Simulation summary

HfSnS₄ (Imma), substitutional Br impurity at the S site (next to 2 Hf and 1 Sn), 1 out of 16 / PBE / computed widest DOS gap near the Fermi level EF: 0.396 eV / computed energy of the lowest unoccupied state relative to the highest occupied state: 0.000 eV
GaBAs₂ (P4̄m2) / r²SCAN / mean atomic volume: 18 Å³/atom
Au2O3 (Fdd2), (010) surface, 9.6 Å film / LDA (remark: doubtful: it includes the strain energy of another functional's geometry) / surface energy per unit area: 1.6 J/m2
hexagonal Na3Sb (P63/mmc), (0001) surface, 18.9 Å film / WC (remark: doubtful: it includes the strain energy of another functional's geometry) / surface energy per unit area: 0.3 J/m2
SnGeSe4 (I-4), In substituting for Sn, under +1.5% of biaxial strain in the (001) plane, 1 in 5 / PBE / net spin magnetization integrated over the cell: 0.919 Bohr magnetons / largest atomic spin magnetic moment: 0.055 Bohr magnetons
NaSnS₂ (112̄0) surface (R3̄m), 5.8 Å thick film / PBEsol / mean nearest-neighbor separation: 2.636 Å / vertical distance between the film's topmost and bottommost nuclei: 3.804 Å / minimum nearest-neighbour distance: 2.523 Å
Ta₅NbAs₂P₄ (Cm) / PBEsol / average distance from Nb to its 6 nearest neighbors: 2.525 Å / average distance from Ta to its 6 nearest neighbors: 2.552 Å
AlBAsSb (112̄0) surface (R3m), 5.8 Å thick film / LDA (remark: doubtful: the gap is so narrow that the bands may be crossed or inverted) / computed minimum direct energy gap: 0.098 eV
ThRu₂Ge₂ (1 0 0) surface (I4/mmm), 8.5 Å thick film / r²SCAN / N(E) within ~0.2 eV of EF: 0.632 states/eV per atom
Ba₃SrMg₂P₃Cl₃ (Cm) / HSE06 / computed energy band gap: 0.7 eV
ordered In₀.₆Ga₀.₄As (1 0 0) surface (I4̄m2), 6.4 Å thick film / LAK / conduction band minimum below the vacuum level: 4.4 eV
ordered AlP₀.₈As₀.₂ (R3m), substitutional S impurity at the P site (site 1 of 4), 1 out of 12 / revPBE (remark: doubtful) / net spin magnetization integrated over the cell: 0.002 Bohr magnetons / largest atomic spin magnetic moment: 0.000 Bohr magnetons
fluorite-type LuH₂, neutral H vacancy defect, supercell size: 24 atoms / PBE / N(E) within ~0.4 eV of EF: 0.234 states/eV per atom
Ta₂O₅ (0 1 0) surface (Cmmm), 6.6 Å thick film / r²SCAN / mean nearest-neighbor separation: 1.927 Å / vertical distance between the film's topmost and bottommost nuclei: 4.530 Å / minimum nearest-neighbour distance: 1.881 Å
ordered Zr₀.₅Ti₀.₅O₂ (1 0 0) surface (I4̄m2), 5.9 Å thick film / HSEsol / conduction band minimum below the vacuum level: 3.7 eV
GaBP₂ (112̄0) surface (R3m), 5.2 Å thick film / LDA / surface energy per unit area: 0.9 J/m2
3R-MoS2 (R3m), sheet, 4 layers / r²SCAN+rVV10 (remark: doubtful) / conduction band minimum below the vacuum level: 4.4 eV [expt.: MoS2 (P63/mmc): electron affinity = 4 eV]
Ge (1 1 0) surface (Ia3̄), hydrogen-terminated film, 4.9 Å thick / LDA / surface energy γ relative to the bulk crystal and gas-phase H₂: 0.256 J/m2
zinc-blende CdS (F-43m) / PET-OMAD-S+D3(BJ) (machine-learned potential) / mean atomic volume: 24 Å³/atom [expt.: volume = 24.81 Å³/atom (diffraction)]
Ga₃PAs₂ (1 0 0) surface (Pmn2₁), 7.9 Å thick film / PBEsol / conduction band minimum below the vacuum level: 4.1 eV
TaMoCN (P6̄m2) / PET-OMAD-S (machine-learned potential) / mean atomic volume: 12 Å³/atom
Sn₃CSi₈ (C222) / PBEsol / average distance from C to its 4 nearest neighbors: 1.969 Å
3R-GaSe, two-dimensional crystal, 2L / LDA / ionization potential: 5.7 eV [expt.: GaSe (P-6m2): ionisation energy = 5.4 eV (ultraviolet photoemission in ultrahigh vacuum)]
RhIrO₄ (Cmmm), neutral Ir vacancy defect, 24-atom supercell, referenced to the pure elements / WC (remark: doubtful: it includes the strain energy of another functional's geometry) / ΔEf: 4.5 eV
ordered Sc₀.₂₅In₀.₇₅N (Pm3̄m) / LDA / Debye temperature from elastic wave velocities: 548.9 K
BiSbSTe2, As substituting for Te (next to 3 Sb) in a sheet, 12.5% As / HSE06 / computed energy of the lowest unoccupied state relative to the highest occupied state: 0.000 eV
In₂Ga₂SSe₃ (Cm), two-dimensional crystal, 2L / PBE+D3 (remark: doubtful) / conduction band minimum below the vacuum level: 4.9 eV
CaPd₂As₂ (1 0 0) surface (I4/mmm), 6.4 Å thick film / PBEsol (remark: doubtful) / N(E) within ~0.2 eV of EF: 0.399 states/eV per atom
orthorhombic Mo₂C / PBEsol / mean atomic volume: 12 Å³/atom
ordered InSe₀.₅S₀.₅ (P3m1), two-dimensional crystal, 2L / PBE+D3(BJ) (remark: doubtful) / conduction band minimum below the vacuum level: 4.9 eV
perovskite KMgF₃ (Pm3̄m), neutral F vacancy defect, 35-atom supercell, referenced to the pure elements / SevenNet-l3i5 (machine-learned potential) / ΔEf: 5.8 eV
LaNi₂P₂ (1 0 0) surface (I4/mmm), 7.9 Å thick film / SevenNet-l3i5 (machine-learned potential) / surface energy per unit area: 0.9 J/m2